When LaCaNi4In2 (P-6m2) is calculated with GAM (remark: doubtful: it relaxed to a cell whose proportions differ from the given one's by over 8%), the D(E) averaged from about 0.2 eV below to about 0.2 eV above EF is 0.753 states/eV per atom. Experiment gives TiTe2 (P-3m1) a volume of 26.76 Å³/atom (diffraction). When titanium(IV) telluride (TiTe2) (P63/mmc) is calculated with r²SCAN+rVV10, the average volume per atom is 27.3 Å^3/atom. Experiment gives AgGaSe2 (I-42d) a volume of 24.42 Å³/atom (diffraction). When chalcopyrite silver selenogallate is calculated with SOGGA, the average volume per atom is 24.0 Å^3/atom. We ran GAM on ordered InP0.5As0.5 (P21/m) and found that its Debye temperature ΘD from the average sound velocity is 251.2 K. Experiment gives Cu2Al (phase not stated) a formation enthalpy of -16.5 kcal/mol (298 K). When Cu2Al (P4/nmm) is calculated with PET-OMat-S (machine-learned potential), the E_f is -0.06 eV per atom. We ran DFT (PBEsol) on ordered MgSe0.5Te0.5 (P4/mmm) and found that its E_f is -0.99 eV per atom. When In4P2AsSb (I-4) is calculated with DFT (r2SCAN), the D_calc is 5.215 g/cc, the average nearest-neighbor distance is 2.607 Å, the cell length a is 6.123 Å, the c lattice constant is 12.19 Å and the mean distance between the indium site and the 4 closest atoms is 2.651 Å. Measurements on CuAlCl4 (P-42c) find an optical gap of 4.39 eV (powder, diffuse reflectance). We ran evGW0@PBEsol on CuAlCl4 (C2) and found that its calculated band-gap energy is 5.47 eV.